First-principles data

Formula; Space group; System; Method; Remark; Result; measured
Sc(NH3)Cl3; No. 2; -; r2SCAN; -; volume 17.5 Å^3/atom; volume 17.13 Å³/atom (diffraction)
Cs16Hg8I7Br24Cl; Cm; -; HSEsol; -; "computed electronic band gap Eg with SOC included 3.36 eV; ρ 4.61 g/cm^3; formation energy with respect to competing phases 5 meV per atom"; -
CdZn2Te3; Cc; -; r2SCAN+rVV10; -; volume 30.2 Å^3/atom; -
BaPt2S3; No. 92; -; r2SCAN; -; net magnetization 0.00 Bohr magnetons per atom; -
Ca7Ti8GeTe8O48; P312; -; HSEsol; -; net magnetization 0.00 Bohr magnetons per atom; -
Hf2Zr3N4; No. 12; -; r2SCAN; -; "ρ 9.58 g/cm^3; formation energy with respect to competing phases 30 meV per atom; atomization energy per atom 7.18 eV atom⁻¹; density of states at the Fermi energy 0.44 per eV per atom"; -
Cu3AsS4; No. 31; -; r2SCAN; -; lowest energy change on exchanging the positions of two dissimilar atoms 1.97 eV; -
Co6Zn2CN; No. 123; -; r2SCAN; -; "ρ 8.22 g/cm^3; formation energy with respect to competing phases 78 meV per atom; atomization energy per atom 4.34 eV atom⁻¹; density of states at the Fermi energy 0.51 per eV per atom"; -
Ho3FeB7; Cmcm; -; r2SCAN; "4f moments left out; the magnetic order is undecided"; net magnetization 0.05 Bohr magnetons per atom; -
V5Ge2B; No. 140; -; r2SCAN; -; computed VBM–CBM gap 0.00 eV; -
Ni20Al3B6; No. 225; (111) surface; the study of adsorption in HSE06+D4 (starting from r2SCAN's structures); -; energy of adsorption of chlorine from D4-corrected HSE06 -2.00 eV; -
Zr5SiSb3; P63/mcm; -; r2SCAN; -; "elongation of the Wulff shape 1.06; Wulff shape flatness 1; area fraction of the dominant facet family in the Wulff shape 50 %; Wulff-averaged surface energy 1.26 J/m^2; ΔEf (5 nm particle) -0.683 eV atom⁻¹; ECS sphericity 0.93"; -
Cu2InBSe4; No. 82; -; PBEsol; -; volume 20.1 Å^3/atom; -
Rb2Pd(BrO3)6; No. 148; -; r2SCAN; -; volume 16.0 Å^3/atom; -
La8V7MoO32; No. 1; (011) surface; r2SCAN; -; surface energy γ 0.61 J/m^2; -
BaGa2SiS6; P1; -; HSE06+D3; -; computed VBM–CBM gap 3.64 eV; BaGa2SiS6 (trigonal, R3): band gap 3.75 eV
Na2BaSi2O6; No. 4; -; r2SCAN; -; B0 62 GPa; -
ordered AgTe0.5Se1.5; No. 9; -; r2SCAN+rVV10; -; formation energy -0.08 eV atom⁻¹; -
Li2GeTe3; No. 36; -; r2SCAN+rVV10; -; "modulus of rigidity (G) 9 GPa; elastic modulus 24 GPa"; -
Cu14ZnIn; No. 123; -; RPBE; +1.61 eV on another face; ΔE_N (RPBE) 0.81 eV; -
Ba2LaPd9; No. 166; -; r2SCAN; -; formation energy -0.60 eV atom⁻¹; -
Ge2Se3; No. 14; -; r2SCAN+rVV10; -; B0 23 GPa; -
Al2SiSe; No. 122; -; r2SCANh; -; net magnetization 0.00 Bohr magnetons per atom; -
Ag3InAl2Te6; No. 82; -; HSE06+D3; -; net magnetization 0.00 Bohr magnetons per atom; -
Mo16Ni31Os; No. 42; -; r2SCAN; -; B0 259 GPa; -
MnPd5Ge; No. 123; -; r2SCAN; -; "modulus of rigidity (G) 58 GPa; elastic modulus 155 GPa"; -
Ba2Cd3Bi4; Cmce; -; r2SCAN; -; "elongation of the Wulff shape 1.04; Wulff shape flatness 1.035; Wulff-averaged surface energy 0.42 J/m^2; ΔEf (5 nm particle) -0.482 eV atom⁻¹; ECS sphericity 0.95"; -
K2TiTeO6; R3; (11-20) surface; band alignment (HSE06, as a correction to r2SCAN+rVV10); a learned potential puts a cut that couldn't be used 0.24 J/m² lower; "height of the HSE06 conduction band edge above the water reduction level at pH 7 0.63 eV; band-edge overpotential for oxygen evolution χ(O₂) at pH 7 (HSE06) 2.32 eV; minimum HSE06 band-edge margin of the lowest-energy surface for straddling the water redox potentials at neutral pH 0.63 eV"; -
tau1-Fe3Al3Si2; -; (10-1) surface; r2SCAN; -; surface energy γ 1.53 J/m^2; -
UHfNb2C4; No. 160; -; r2SCAN; -; "modulus of rigidity (G) 157 GPa; elastic modulus 384 GPa"; -
LaCu3O4; No. 223; (211) surface; r2SCAN; -; surface energy γ 0.75 J/m^2; -
Mg3Mo2O9; P21/m; -; r2SCAN; -; net magnetization 0.00 Bohr magnetons per atom; -